DFT results

In experiments on LaPt (Cmcm), the formation enthalpy is -199 kJ/mol (298 K, high temperature calorimetry). When LaPt (Pnma) is calculated with r2SCAN, the energy of formation is -1.3 eV/atom.
We ran r²SCAN+D4 on SbNTeO7 (C2) and found that its energy of formation is -0.9 eV/atom.
When 3R-AgFeO2 is calculated with r2SCAN, the energy of formation is -1.1 eV/atom.
We ran r2SCAN on CaThN2 (R-3m) and found that its energy of formation is -1.6 eV/atom.
We ran r2SCAN on half-Heusler LiGaSn and found that its energy of formation is -0.3 eV/atom.
We ran HSE06 on NaScS2 (R-3m) and found that its energy of formation is -1.9 eV/atom.
We ran r²SCAN+rVV10 on ZrGe2O6 (P-31m) and found that its energy of formation is -2.5 eV/atom.
When NaLuSi (F-43m) is calculated with r2SCAN, the energy of formation is -0.2 eV/atom.
When Ti2BS (P63/mmc) is calculated with r2SCAN, the energy of formation is -1.2 eV/atom.
When CuAuCl4 (C2/c) is calculated with rev-vdW-DF2, the energy of formation is -0.5 eV/atom.
We ran r²SCAN+rVV10 on Zr6MnTe2 (P-62m) and found that its energy of formation is -0.6 eV/atom.
When Ti2WS8 (Pm) is calculated with r²SCAN+rVV10, the energy of formation is -1.1 eV/atom.
We ran r²SCAN+rVV10 on Bi2O2BrCl3 (P21/m) and found that its energy of formation is -1.1 eV/atom.
When CuTe2I (P1) is calculated with HSE06+D3, the energy of formation is -0.1 eV/atom.
We ran r2SCAN on BiFeS (P21/c) (no spin) and found that its energy of formation is -0.1 eV/atom.
We ran r2SCAN on HfWC2 (P63/mmc) and found that its energy of formation is -0.6 eV/atom.
We ran r²SCAN+rVV10 on BaLa3SnSe3 (Pm-3m) and found that its energy of formation is -2.0 eV/atom.
When Na4Mg5Se5Cl4 (Pmn21) is calculated with PBEsol, the energy of formation is -1.5 eV/atom.
When SrRu2Ge2 (I4/mmm) is calculated with r2SCAN, the energy of formation is -0.5 eV/atom.
We ran r2SCAN on NaMgGa4 (P-6m2) and found that its energy of formation is -0.2 eV/atom.
When ZrCuGa (P-6m2) is calculated with r2SCAN, the energy of formation is -0.5 eV/atom.
We ran r2SCAN on Y2CSe (R-3m) and found that its energy of formation is -1.4 eV/atom.
When ZnGa2TiN4 (P-42m) is calculated with r2SCAN, the energy of formation is -0.8 eV/atom.
Experiment gives Tl2TiCl6 (Fm-3m) a formation enthalpy of -1330 kJ/mol. When Tl2TiCl6 (Fm-3m) is calculated with r²SCAN+rVV10, the energy of formation is -1.7 eV/atom.
When YSbSe (P4/nmm) is calculated with r²SCAN+rVV10, the energy of formation is -1.6 eV/atom.
We ran r2SCAN on ZnPtS2 (P42/mmc) and found that its energy of formation is -0.7 eV/atom.
When ThBeBH (P3m1) is calculated with r2SCAN, the energy of formation is -0.4 eV/atom.
Experimentally, HgBr2 (Cmc21) has a formation enthalpy of -40.8 kcal/mol, or -0.59 eV/atom (single crystal, 298 K). We ran optB86b-vdW on HgBr2 (Cmc21) and found that its energy of formation is -0.4 eV/atom.
In experiments on AgInTe2 (I-42d), the formation enthalpy is -115 kJ/mol (at 298 K, by electromotive force measurements). When chalcopyrite AgInTe2 is calculated with HSE06, the energy of formation is -0.4 eV/atom.
We ran r²SCAN+rVV10 on Y2GeCl2 (P-3m1) and found that its energy of formation is -2.0 eV/atom.
When LuNiIn4 (Cmcm) is calculated with r2SCAN, the energy of formation is -0.3 eV/atom.
When PbPoO3 (R3m) is calculated with r2SCAN, the energy of formation is -1.1 eV/atom.